Simulation summary

With r2SCAN, we obtain for Au2PtPd6 (C2/m) a field gradient Vzz (Pt) of -0.85 ×10²¹ V/m², a field gradient's asymmetry (Pt) of 0.38, a field gradient Vzz (Au) of -1.12 ×10²¹ V/m², a field gradient's asymmetry (Au) of 0.13, a quadrupole coupling size (Au) of 14.7 MHz and a highest NQR line (Au) of 7.40 MHz.
With r²SCAN + spin-orbit coupling, we obtain for Zn4FeSc5 (P4/mmm) an orbital moments (spins along c, Fe) of 0.055 μB and an orbital moments (spins along a, Fe) of 0.062 μB.
Calculations on ScAu2Zn3 (P6/mmm) with r2SCAN yield a quadrupole coupling size (Au) of 66.2 MHz and a highest NQR line (Au) of 33.1 MHz.
With r2SCAN, we obtain for Ir-193 Mossbauer data on PtIrKGe2 (I-4m2) a quadrupole splitting (Ir) of 1.97 mm/s, a field gradient Vzz (Ir) of 12.8 ×10²¹ V/m² and a field gradient's asymmetry (Ir) of 0.00.
With r²SCAN + spin-orbit coupling, we obtain for n-type carriers in Zr8Y2O19 (P-4m2) a highest power factor over relaxation time (300 K) of 2.2 ×10¹⁰ W/(m K² s), a highest power factor over relaxation time (600 K) of 4.6 ×10¹⁰ W/(m K² s) and a highest power factor over relaxation time (900 K) of 7.9 ×10¹⁰ W/(m K² s).
Calculations on Zr_Ce in ceria (cerium dioxide) with r²SCAN with HSE06 band edges yield a transition level above valence band (+3/+2) of 0.67 eV, a transition level below conduction band (+3/+2) of 2.84 eV, a transition level above valence band (+2/0) of 1.06 eV and a transition level below conduction band (+2/0) of 2.45 eV.
With r2SCAN, we obtain for In2Mg2Ba3 (Pbcm) a field gradient Vzz (Mg) of 1.87 ×10²¹ V/m², a field gradient's asymmetry (Mg) of 0.29, a quadrupole coupling size (Mg) of 9.02 MHz and a highest NQR line (Mg) of 2.66 MHz.
Calculations on Fe6ScSi6 (P6/mmm) with r²SCAN + spin-orbit coupling yield a magnetic anisotropy constant of 0.25 MJ/m³ and a magnetic anisotropy energy of 0.042 meV per magnetic atom.
Calculations on IrCa2Ge2 (C2/m) with r2SCAN yield a field gradient Vzz (Ir) of -12.2 ×10²¹ V/m², a field gradient's asymmetry (Ir) of 0.29, a quadrupole coupling size (Ir) of 242 MHz and a highest NQR line (Ir) of 122 MHz.
Calculations on Sr4Cr3O10 (Cmce) with r²SCAN+U yield a nearest neighbours (Cr–O) of 1.88 Å and a nearest neighbours (Sr–O) of 2.51 Å.
With r²SCAN + spin-orbit coupling, we obtain for Cr3ScMg2S8 (R-3m) an orbital moments (spins along c, Cr) of -0.017 μB and an orbital moments (spins along a, Cr) of -0.017 μB.
Calculations on IrAgNa2F8 (P2/m) with r2SCAN yield a sizes of spin moments (with spin-orbit coupling, Ir) of 0.18 μB.
Calculations on PtV3C (R-3m) with r2SCAN yield a colour CIELAB (L*) of 78, a colour CIELAB (a*) of 3, a colour CIELAB (b*) of -2 and a colour CIELAB (C*) of 4.
Calculations on FeCu4Zn5 (P4/mmm) with r²SCAN + spin-orbit coupling yield an orbital moments (spins along c, Fe) of 0.056 μB and an orbital moments (spins along a, Fe) of 0.061 μB.
With r2SCAN, we obtain for HfPd6Au2 (C2/m) a quadrupole coupling size (Au) of 142 MHz and a highest NQR line (Au) of 71.0 MHz.
With G0W0 and the Wannier-Mott model, for the lowest exciton, which may be dark or indirect, we obtain for rock-salt holmium nitride (on the r2SCAN structure) (remark: estimated for the indirect exciton, with the direct one at 1.33 eV, and with the binding by the Wannier–Mott model; 4f levels left out) a theoretical optical gap of 0.90 eV. In experiments on HoN (Fm-3m), the smallest direct gap is 1.48 eV (film, optical spectroscopy).